Calculated properties

formula, symmetry, experiment, theory, remark, heat of formation [eV/atom]
ZnMg₂SSe₂, "P3m1, no. 156", -, r2SCAN, -, -1.29
ordered BeZn₀.₅Cd₀.₅Te₂, "Pm, no. 6", -, optPBE-vdW, -, -0.40
AlIn3Ge2S2, C2, -, PBEsol, -, -0.27
Ti2NbMoN4, P-6m2, -, HSE06, doubtful: it includes the strain energy of another functional's geometry, -1.17
Al₃PdY₃Si₂, "P-62m, no. 189", -, HSE06, -, -0.91
CuMoZr₂, "P4/mmm, no. 123", -, HSE06, -, -0.08
In₃AuSr₂, "Cm, no. 8", -, TM, doubtful: it includes the strain energy of another functional's geometry, -0.52
BaAgZnGa2, I-4m2, -, PET-MAD-S 1.6 (machine-learned potential), -, -0.38
ScYRb₂S₄, "P-3m1, no. 164", -, r2SCAN+D3(BJ), -, -2.17
Mg₂AuHf, "F-43m, no. 216", -, RPA@r2SCAN, -, -0.16
RbKLaYO4, P2/m, -, SCAN, doubtful: it includes the strain energy of another functional's geometry, -2.99
SrCaAg2Au2Si4, C222, -, mBEEF, -, -0.41
Sn2ZrSiO6, R3, -, vdW-DF-cx, doubtful: it includes the strain energy of another functional's geometry, -2.35
CaN₆, "Fddd, no. 70", "formation enthalpy 3.5 kcal/mol, or 0.0217 eV/atom (298 K)", HSE06, -, -0.06
ZrIn₂MgN₄, "I-42m, no. 121", -, MACE-MPA-0 (machine-learned potential), -, -0.58
FeB2, R-3m, -, PBEsol, -, -0.25
SnIrZrLi, "F-43m, no. 216", -, RPA@r2SCAN, -, -0.84
LiMgHgP, F-43m, -, r2SCAN+D3(BJ), doubtful: it includes the strain energy of another functional's geometry, -0.37
CuSbSn, "F-43m, no. 216", -, r2SCAN-L, -, 0.12
Zn₂AuNiSr, "Cmcm, no. 63", -, PBEsol, -, -0.32
KBaSb, F-43m, -, PBEsol+D3(BJ), -, -0.75
Ga3Al2AsBi4, Imm2, -, r2SCAN, -, -0.08
NiTiSi, "P4/nmm, no. 129", -, HSE06, doubtful: it includes the strain energy of another functional's geometry, -0.80
Sc₄P₃Se, "Pm-3m, no. 221", -, SCAN+rVV10, -, -1.77
RhAg, Pm-3m, -, HSE06, -, 0.44
ordered In₀.₅Al₀.₅Te, "C2/m, no. 12", -, r2SCAN, -, -0.40
Al₂W₂NbTi₃, "I4mm, no. 107", -, rMS-RPBEl, -, -0.25
ordered Mg₀.₄Zn₀.₆S₀.₄Te₀.₆, "Imm2, no. 44", -, r2SCAN+D3(BJ)-ATM, doubtful: it includes the strain energy of another functional's geometry, -0.88
PbAg₂BeS₄, "I-4, no. 82", -, LDA, doubtful: it includes the strain energy of another functional's geometry, -0.38
ZrLiNO, "Pmmn, no. 59", -, RPA@r2SCAN, doubtful: it includes the strain energy of another functional's geometry, -2.25
ordered Si₀.₅Ge₀.₁₂₅Sn₀.₃₇₅, "P2, no. 3", -, SOGGA, -, 0.12
A15 Mo₃Si, "Pm-3n, no. 223", "formation enthalpy -125.2 kJ/mol (298 K, combustion calorimetry)", LDA, -, -0.37